Calculated properties

Formula	Symmetry	System	Theory	Remark	Highest zone-center phonon frequency [cm⁻¹]	expt.
Ni<sub>2</sub>Co<sub>5</sub>Pt<sub>3</sub>	P3m1	-	EAM (force field)	without LO-TO splitting	311	-
SiCO<sub>4</sub>	P2	-	SevenNet-0 (machine-learned potential)	without LO-TO splitting	1220	-
Zn<sub>2</sub>SSe	P6<sub>3</sub>mc	+3% biaxial strain in (0001), no Poisson relaxation	PET-OMat-S (machine-learned potential)	without LO-TO splitting	301	-
SiGe	Imm2	+2% biaxial strain in the (001) plane, other dimensions held	SevenNet-0 (machine-learned potential)	without LO-TO splitting	379	Si0.5Ge0.5 (diamond-type random alloy, Fd-3m): highest zone-centre phonon = 490 cm⁻¹ (film, 300 K, Raman scattering)
1T-hafnium(IV) sulfide	P-3m1	-	PET-OMat-S+D3(BJ) (machine-learned potential)	without LO-TO splitting	334	highest zone-centre phonon = 338 cm⁻¹ (Raman at room temperature)
LiBaP	P-62m	-	MACE-MPA-0 (machine-learned potential)	without LO-TO splitting	257	-
HfZr3O8	R-3m	-	MACE-MPA-0 (machine-learned potential)	without LO-TO splitting	647	-
lanthanum hexaboride (LaB<sub>6</sub>)	Pm-3m	in the SrB<sub>6</sub> lattice	SevenNet-l3i5 (machine-learned potential)	without LO-TO splitting	1194	unstrained LaB6 (Pm-3m): highest zone-centre phonon = 1258 cm⁻¹ (A1g, highest Raman-active mode, Raman scattering)
CsCr2P2	I4/mmm	-	r²SCAN	without LO-TO splitting	374	-
PtNi2	I4/mmm	-	EAM (force field)	without LO-TO splitting	275	-
VNbS<sub>4</sub>	P-6m2	-	rVV10	without LO-TO splitting	391	-
CuAuAg<sub>6</sub>In<sub>4</sub>	Cm	-	PET-OMat-S (machine-learned potential)	without LO-TO splitting	153	-
Cs<sub>2</sub>Pb<sub>2</sub>Br<sub>3</sub>I<sub>3</sub>	Pmmm	-	PET-OMat-S (machine-learned potential)	without LO-TO splitting	109	-
W3MoSe5Te3	Pm	-	MACE-MPA-0+D3(BJ) (machine-learned potential)	without LO-TO splitting	311	-
rock salt vanadium(III) nitride	Fm-3m	-	GGA-PBE	without LO-TO splitting	360	-
Hg<sub>2</sub>ZnS<sub>2</sub>Se	P3m1	-2% strain applied along the [1-100] axis	GGA-PBE	without LO-TO splitting	274	-
MoSSe	P-3m1	under biaxial strain of -4.5% in the (0001) plane	MACE-MPA-0+D3(BJ) (machine-learned potential)	without LO-TO splitting	446	MoSSe (P3m1): highest zone-centre phonon = 442 cm⁻¹ (film, 1 layer, 10 K, Raman)
SnSi<sub>2</sub>O<sub>6</sub>	C2	+3% strain along [100], no Poisson relaxation	rigid-ion Morse (force field)	without LO-TO splitting	1007	-
ZnCdO<sub>2</sub>	P4/mmm	under biaxial strain of +2.4% in the (100) plane	LDA	without LO-TO splitting	455	-
SnSi<sub>3</sub>	P3m1	external pressure of 3 GPa	PET-OMat-S (machine-learned potential)	without LO-TO splitting	464	-
Ca4AlBi	P4mm	-	PET-MAD-S 1.6 (machine-learned potential)	without LO-TO splitting	229	-
InGa<sub>5</sub>As<sub>6</sub>	P3m1	-2% strain applied along the [0001] axis	MACE-MPA-0+D3(BJ) (machine-learned potential)	without LO-TO splitting	265	-
TiNbCN	P4/mmm	in the HfNbCN lattice	PET-MAD-S 1.6 (machine-learned potential)	without LO-TO splitting	484	-
CaCdSbI	Pmm2	external pressure of 1 GPa	r²SCAN	without LO-TO splitting	218	-
HfSSe	P2<sub>1</sub>/m	+1.6% strain along [001], no Poisson relaxation	SevenNet-l3i5+D3(BJ) (machine-learned potential)	without LO-TO splitting	312	-
L10 NiFe	P4/mmm	-	EAM (force field)	without LO-TO splitting	297	-
vanadium(IV) selenide (VSe<sub>2</sub>)	-	atomically thin sheet	GGA-PBE	without LO-TO splitting	340	-
CsHf<sub>2</sub>P<sub>2</sub>	I4/mmm	-	GGA-PBE	without LO-TO splitting	319	-
InAlPSb	Pmm2	under biaxial strain of +2% in the (001) plane	GGA-PBE	without LO-TO splitting	334	-
GaBP<sub>2</sub>	P-4m2	-	GGA-PBE	without LO-TO splitting	685	-
WMoN<sub>2</sub>	P-3m1	-	MACE-MPA-0 (machine-learned potential)	without LO-TO splitting	632	-
SnGeTe2	P4/mmm	-1% biaxial strain in the (100) plane	PET-OMat-S (machine-learned potential)	without LO-TO splitting	97	-